DFT results

| Formula | Space group | experiment | Functional | V/N [Å³/atom] |
|---|---|---|---|---|
| KTlO | C2/m | volume = 23.41 Å³/atom (diffraction) | DFT-r2SCAN | 23 |
| Sc4GaAlN2 | P-6m2 | - | PET-OMAD-S (machine-learned potential) | 16 |
| Ti3Al | Pmmn | Ti3Al (P63/mmc): volume = 16.72 Å³/atom (300 K, diffraction) | DFT-PBEsol | 16 |
| Zn2SeTe | I-42d | - | DFT-HSE06 | 26 |
| NaCl-type CdTe | - | CdTe (F-43m): volume = 34.01 Å³/atom (diffraction) | SCAN | 28 |
| 3R-TaSe2 | - | TaSe2 (P63/mmc): volume = 21.58 Å³/atom (diffraction) | r2SCAN+D3(BJ) | 22 |
| Zr2Pt2TeS2Se5 | Pm | - | rev-vdW-DF2 | 23 |
| Fr2SbAs2 | C2/m | - | DFT-PBEsol | 43 |